Simulation summary

| crystal | symmetry | case | expt. | method | remark | result |
|---|---|---|---|---|---|---|
| In2Al4NP5 | Cm | +1.5% uniaxial strain along [100] | - | LAK | - | calculated electronic band gap 0.6 eV |
| AuCu5Sn6 | C2/m | +1% uniaxial strain along [100] | - | DFT (PBE) | - | calculated electronic band gap 0.0 eV |
| W3MoTe8 | Imm2 | - | - | DFT-LDA | doubtful: it includes the strain energy of another functional's geometry | heat of formation -0.1 eV/atom |
| wurtzite aluminium nitride | - | +0.5% biaxial strain in the (10-10) plane | AlN (F-43m): highest zone-centre phonon = 646 cm⁻¹ (film, infrared spectroscopic ellipsometry) | DFT (PBE) | without LO-TO splitting | highest phonon wavenumber at q = 0 (without LO–TO splitting) 701 cm⁻¹ |
| Zr3Ta3Sb4 | Amm2 | - | - | rev-vdW-DF2 | doubtful | DOS near E_F (about ±0.2 eV) 0.775 states/eV per atom |
| cubic potassium hexabromostannate(IV) | - | -1.6% biaxial strain in the (001) plane | - | r2SCAN meta-GGA | - | calculated electronic band gap 1.5 eV |
| Rb2SrPbBr6 | P21/c | - | - | PET-OMat-S (machine-learned potential) | - | average volume per atom 40 Å³/atom |
| Li2Sn5 | P4/mbm | - | - | AM05 | - | heat of formation -0.2 eV/atom |